First-principles data

* Pb₂AsNbO₆ (Pmm2): SevenNet-0 (machine-learned potential) (remark: doubtful: it relaxed to a cell whose proportions differ from the given one's by over 8%; without LO-TO splitting) highest-frequency Γ mode without LO–TO splitting 788 cm-1
* silver indium ditelluride (AgInTe₂) (P4/mmm): PET-MAD-S 1.6 (machine-learned potential) bulk elastic modulus 50 GPa; vs experimental value: AgInTe2 (I-42d): bulk modulus 34.01 GPa (powder)
* MgZn₂S₂Se (P3m1), P = 4 GPa: PBEsol calculated lowest direct band-gap energy E_dir 1.794 eV
* antifluorite K2O (Fm-3m), +1.6% uniaxial strain along [111]: LDA (remark: without LO-TO splitting) highest-frequency Γ mode without LO–TO splitting 238 cm-1